Computed values

We ran rev-vdW-DF2 on a 2D form of monoclinic Sn2S3Se (Cm) (2-layer) (remark: doubtful) and found that its E_vac − E_CBM is 5.70 eV.
When a 2D form of monoclinic BiSbTe3 (P2_1/m) (1-layer-thick film) is calculated with PBEsol+D3(BJ), the E_vac − E_CBM is 4.11 eV.
We ran HSE06 on a (110)-cut slab of CaTe (slab thickness of about 9 Å) and found that its E_vac − E_CBM is 2.43 eV.
As measured, InSe (layered, R3m) has an electron affinity of 4.45 eV (few layers). We ran HSE06@PBE on a sheet of gamma-InSe (R3m) (1 layer) and found that its E_vac − E_CBM is 4.09 eV.